First-principles data

* Y2Ni2O3S3 in P-4m2, No. 115: PW91 density of states within about 0.2 eV of the Fermi level 0.335 states/eV per atom
* HfTaC2 in R-3m, No. 166, biaxially strained by -0.5% in the (0001) plane: GGA-PBE lattice constant a 3.207 Å, lattice constant c 31.67 Å, density 13.54 g/cm³, mean distance to the nearest neighbour 2.263 Å, shortest distance from Hf to its first shell of neighbours 2.290 Å, longest distance from Hf to its first shell of neighbours 2.312 Å [experiment: unstrained Ta0.5Hf0.5C (alloy, rock salt, Fm-3m): density = 13.6 g/cm³ (X-ray diffraction)]
* C40 TaSi2 in P6422: GGA-PBE density of states within about 0.2 eV of the Fermi level 0.365 states/eV per atom, shear modulus (Hill average) 143.4 GPa, Young's modulus (Hill average) 341.8 GPa, elastic constant C11 357.1 GPa, elastic constant C12 76.57 GPa, elastic constant C13 86.84 GPa [experiment: shear modulus = 151 GPa (295 K, resonant ultrasound spectroscopy), Young's modulus = 337 GPa (293 K), C11 = 375.3 GPa (resonant ultrasound spectroscopy), C12 = 78.4 GPa (resonant ultrasound spectroscopy), C13 = 90.1 GPa (resonant ultrasound spectroscopy)]
* TaMo in Pm-3m, No. 221: vdW-DF-cx volume 16.4 Å³ per atom
* B2NP in P3m1, No. 156: GGA-PBEsol density 3.183 g/cm³, mean distance to the nearest neighbour 1.689 Å, lattice constant a 2.876 Å, lattice constant c 4.852 Å, mean distance from the B site to its first shell of neighbours 1.695 Å
* NiCuAl2 in P4/mmm, No. 123: GGA-PBEsol volume 12.2 Å³ per atom
* 8H-ZnS, pressurized to 8 GPa: LDA mean electron effective mass 0.19 electron masses [experiment: ZnS (hexagonal (C6v)) at ambient pressure: electron mass = 0.28 m_e (single crystal)]
* SnPb3Se2Te2 in Pm, No. 6: GGA-PBEsol (remark: doubtful: the gap is so narrow that the bands may be crossed or inverted) calculated band gap 0.07 eV
* La2Ni4Zn3Ge3 in P6/mmm, No. 191, biaxially strained by +2.4% in the (0001) plane: GGA-PBEsol lattice constant a 5.408 Å, lattice constant c 7.784 Å, density 7.806 g/cm³, mean distance to the nearest neighbour 2.596 Å, shortest distance from Zn to its first shell of neighbours 2.507 Å, longest distance from Zn to its first shell of neighbours 2.704 Å
* ScGaAl2O6 in P-3m1: GGA-PBEsol (remark: without LO-TO splitting) highest zone-center phonon frequency 751 cm⁻¹
* NbWMo in Fmm2, No. 42, biaxially strained by +3.6% in the (001) plane: PET-OMat-S (machine-learned potential) energy relative to the unstrained cell 41.15 meV/atom, mean in-plane stress, positive in tension 10.60 GPa
* Cd2SeTe in P-4m2, No. 115: GGA-PBE calculated smallest direct gap 0.422 eV
* InGa3Te4 in P3m1: LDA bulk modulus 27 GPa
* BaSrTi2O6 in Pm, No. 6, +2.4% biaxial strain parallel to (001), zero out-of-plane strain: GGA-PBE mean distance to the nearest neighbour 2.060 Å, shortest distance from Ba to its first shell of neighbours 2.806 Å, longest distance from Ba to its first shell of neighbours 3.069 Å
* Ba2BiTaO6 in R-3, No. 148, +2% [0001] uniaxial strain: SCAN calculated band gap 2.81 eV [experiment: Ba2BiTaO6 (R-3): band gap = 3.2 eV (film, 40 nm, optical absorption)]
* Co2NiCu in Cm, No. 8: r²SCAN net magnetic moment 1.08 μB per atom
* Mg2ZnO3 in P-3m1, +0.8% uniaxial strain along [0001]: GW (G0W0 from PBE) calculated band gap 5.15 eV
* WV2ReS8 in P-6m2: PBE+D3(BJ) volume 16.7 Å³ per atom
* Al2SeS, ultrathin sheet: GGA-PBEsol (remark: doubtful) electron affinity 4.10 eV
* KSrZrNbO6 in P42/mmc, No. 131: MACE-MPA-0 (machine-learned potential) transverse speed of sound in a polycrystal 4.306 km/s, elastic Debye temperature 589.5 K
* rhombohedral CsGeBr3 in R3m, +1.5% shear strain between [0001] and [11-20]: GGA-PBEsol mean distance to the nearest neighbour 2.867 Å, shortest distance from Ge to its first shell of neighbours 2.606 Å, longest distance from Ge to its first shell of neighbours 2.923 Å
* MgZn2S3 in P3m1, No. 156, biaxially strained by +3% in the (0001) plane: LDA lattice constant a 3.914 Å, lattice constant c 9.180 Å, density 3.426 g/cm³, mean distance to the nearest neighbour 2.325 Å, shortest distance from Zn to its first shell of neighbours 2.296 Å, longest distance from Zn to its first shell of neighbours 2.359 Å
* cubic CsPbBr3 in Pm-3m, No. 221, pressurized to 2 GPa: GW (G0W0 from PBE) calculated band gap 2.25 eV
* GaB5N3P3 in P3m1, No. 156, pressurized to 1.5 GPa: r2SCAN+D3(BJ) lattice constant a 2.769 Å, lattice constant c 17.38 Å, density 3.722 g/cm³, mean distance to the nearest neighbour 1.735 Å, shortest distance from B to its first shell of neighbours 1.547 Å, longest distance from B to its first shell of neighbours 1.895 Å
* ScB3N4 in Imm2, No. 44, pressurized to 3 GPa: GFN1-xTB (tight binding) volume 8.5 Å³ per atom
* WNb3Se2Te6 in P3m1, No. 156: rVV10 calculated band gap 0.00 eV
* Sn5C4Ge in Imm2, No. 44: LDA volume 17.1 Å³ per atom
* V2N in P-3m1, No. 164, in the Ta2N lattice: GGA-PBEsol density of states within about 0.2 eV of the Fermi level 0.659 states/eV per atom, mean Fermi velocity 2.856 10⁵ m/s
* YBaCuCrO5 in P4mm, No. 99: CHGNet 0.3.0 (machine-learned potential) volume 13.2 Å³ per atom
* beta-BiI, biaxially strained by +3% in the (001) plane: PBE+D3(BJ) longest distance from Bi to its first shell of neighbours 3.147 Å, strain normal to the (001) plane -1.972 %
* Ga6P5As in P3m1, No. 156, shear strain of +6.75% between the [0001] and [1-100] directions: r²SCAN lowest optical phonon at the zone centre (negative if imaginary) 46.70 cm⁻¹, mean electronic relative permittivity 9.560, long-wavelength refractive index (mean over directions) 3.092
* spinel MnRh2O4, biaxially strained by -1.2% in the (001) plane: GGA-PBEsol largest spin moment on one atom 4.148 μB, energy relative to the unstrained cell 2.223 meV/atom, mean in-plane stress, positive in tension -2.468 GPa